{"formula": "hexagonal ScHCl2", "sg": "P63/mmc, hexagonal", "xc": "HSE06", "calculated minimum direct band gap [eV]": 4.20}
{"formula": "Pt4Sn6Sb3Te3", "sg": "R3", "case": "wavelength: 633, thickness: 10", "xc": "r2SCAN", "smallest principal value of ħω_p [eV]": 1.60, "R at 633 nm [%]": 56, "quasi-static Q_LSPR (−ε_1/ε_2) at 633 nm": 0.00, "L*": 79, "CIE a*": 1, "b* component in CIE L*a*b* color space": 1}
{"formula": "BaWSiN4", "sg": "I-4", "xc": "HSE06", "E_form [eV atom⁻¹]": -1.0}
{"formula": "tetragonal zirconium silicon telluride", "sg": "P4/nmm, tetragonal", "xc": "r2SCAN", "volume [Å³/atom]": 23, "experimental value": "volume 21.66 Å³/atom (295 K, diffraction)"}
{"formula": "SrGeOSe2", "sg": "P212121", "xc": "HSE06+D3", "volume [Å³/atom]": 23}
{"formula": "triclinic lithium chromium sulfide (LiCr5S8)", "sg": "P-1, triclinic", "xc": "r2SCAN", "maximum local magnetic moment [Bohr magnetons]": 2.75, "magnetic polarization J [T]": 0.00, "E(lowest non-FM order) − E(FM) [meV per magnetic atom]": -19}
{"formula": "ReTeS", "sg": "F-43m", "xc": "r2SCAN", "volume [Å³/atom]": 22, "experimental value": "volume 21.11 Å³/atom (296 K, diffraction)"}
{"formula": "hexagonal Y-Ir-Ga compound YIrGa2", "sg": "P63/mmc, hexagonal", "xc": "r2SCAN", "signed distance to the hull of all other phases (positive above) [meV per atom]": 49}